Simulation summary

Within r²SCAN+rVV10, Y2Ni4ZnAs3 in C222 is found to have a density of states within about 0.4 eV of the Fermi level of 0.537 states/eV per atom.

Experiment gives ZrTe2 (P-3m1) a formation enthalpy of -294.1 kJ/mol (powder, 298.15 K, fluorine combustion calorimetry). Within vdW-DF3-opt2, zirconium telluride (ZrTe₂) in C2/m is found to have a formation energy of -0.87 eV/atom.

Within hybrid DFT (HSE06), a Cr(Mo) center in A15 Mo₃Sn (sublattice concentration 1/24) (remark: doubtful: it includes the strain energy of another functional's geometry) is found to have a substitution energy of 1.61 eV.

Within DFT (r2SCAN), Ta substituting for Zr in Hf4ZrCu in P4/mmm (1 in 4) is found to have a substitution energy of 0.50 eV.

Within r²SCAN+D4, a P(S) center (next to 3 Ba, 1 Ca and 2 Sr) in ordered Ba₀.₅Sr₀.₂₅Ca₀.₂₅S in P2/m (sublattice concentration 1/16) is found to have a net spin moment of the cell of 1 μB and a largest spin moment on one atom of 0.636 μB.

The (100) face of barium magnesium silver silicide (BaMg₂AgSi) in I4mm (9.1 Å thick layer) was studied in DFT (LDA) (remark: doubtful: it includes the strain energy of another functional's geometry), where its surface energy equals 0.89 J/m2.

A sheet of ZrPt2Se5Te in Cm (3 layers) was studied in HSEsol, where its computed band gap equals 0.85 eV.

Within DFT (r2SCAN), Au substituting for Zn in Fe3ZnC in Pm-3m (1 in 8) is found to have a density of states within about 0.4 eV of the Fermi level of 0.774 states/eV per atom, a spin polarisation near the Fermi level of -56.33 % and a largest spin moment on one atom of 2.524 μB.

scandium copper selenide (ScCuSe₂) in P3̄m1 was studied in MACE-MPA-0 (machine-learned potential), where its elastic constant C11 equals 109.2 GPa, its elastic constant C12 equals 53.08 GPa, its elastic constant C13 equals 45.79 GPa, its elastic constant C33 equals 140.1 GPa and its elastic constant C44 equals 4.88 GPa.

Within PET-MAD-S 1.6 (machine-learned potential), a neutral Si vacancy (next to 4 Hf, 1 Si and 4 Ta) in Hf2Ta3Si4 in P21/c (36-atom cell, from the pure elements) is found to have a formation energy of 2.68 eV.

The (110) face of Co₃PdNi₂ intermetallic in P4/mmm (3.5 Å thick layer) was studied in DFT (r2SCAN), where its magnetic moment equals 1.34 μB/atom.

The (11-20) surface of La2AuZnSi2 in P-6m2 (8.5 Å film) was studied in DFT (r2SCAN), where its computed band gap equals 0.00 eV.

NbPd in P4/mmm was studied in PET-MAD-S 1.6 (machine-learned potential), where its elastic constant C44 equals 110.4 GPa, its Poisson's ratio (Hill average) equals 0.310, its longitudinal speed of sound in a polycrystal equals 5.378 km/s, its transverse speed of sound in a polycrystal equals 2.821 km/s and its elastic Debye temperature equals 371.9 K.

Within DFT (r2SCAN), the Al₂In₂N₃P(112̄0) surface in P3m1 (8.5 Å thick layer) is found to have a computed smallest direct gap of 0.621 eV.

A Sc(Y) center in YAgCu intermetallic in I4mm (sublattice concentration 1/9) was studied in DFT (PBEsol), where its density of states within about 0.4 eV of the Fermi level equals 0.411 states/eV per atom.

W substituting for Ta (site 2 of 2) in Ti3Ta2NbRu6 in P4mm (1 in 4) was studied in DFT (r2SCAN), where its lattice constant a equals 4.324 Å, its lattice constant c equals 9.615 Å, its mean distance from the doped site to its 8 nearest neighbours equals 2.751 Å and its change in volume per atom equals -0.583 %.